Computed values

Experimentally, Ge (Fd-3m) has a volume of 22.64 Å³/atom (298 K, diffraction).
Task: estimate the GFN1-xTB (tight binding) result for hexagonal-diamond Ge [P6_3/mmc].
Answer: volume 24.4 Å³/atom

Task: estimate the PBEsol result for PbSnSeTe [P4/mmm].
Answer: volume 30.1 Å³/atom

Q: What does PET-OMat-S (machine-learned potential) give for Co3Ge2 [P-6m2]?
A: The volume is 13.0 Å³/atom.

Task: estimate the MACE-MPA-0 (machine-learned potential) result for CdNiO2 [P3m1].
Answer: volume 14.5 Å³/atom

Q: What does MACE-MPA-0+D3(BJ) (machine-learned potential) give for ordered Zn0.5Cd0.5Se [P3m1]?
A: The volume is 25.8 Å³/atom.

Q: What does PET-OMat-S (machine-learned potential) give for Ti2FeNiSn2 [P-4m2] (1 + 1 superlattice)?
A: The volume is 17.8 Å³/atom.

Task: estimate the PBEsol result for ordered Hg0.5Zn0.5Se0.25S0.25Te0.5 [P3m1] (SL with (m, n) = (1, 1)).
Answer: volume 27.5 Å³/atom

Q: What does r2SCAN give for ordered Ti2Al0.5In0.5N [P-3m1] (SL with (m, n) = (2, 2))?
A: The volume is 13.7 Å³/atom.

Q: What does r2SCAN give for Ag2InSn [P2/m] (1 + 1 superlattice)?
A: The volume is 21.4 Å³/atom.

Task: estimate the PBE result for TaVNb2As2P2 [Pmm2] (SL with (m, n) = (1, 1)).
Answer: volume 16.4 Å³/atom

Q: What does PBEsol give for Ba2AsPBr2 [Pc] (4 + 4 superlattice)?
A: The volume is 32.3 Å³/atom.

Task: estimate the PBEsol result for MnCoPt2Pd2Ni2 [Pmmm] (1 + 1 superlattice).
Answer: volume 13.1 Å³/atom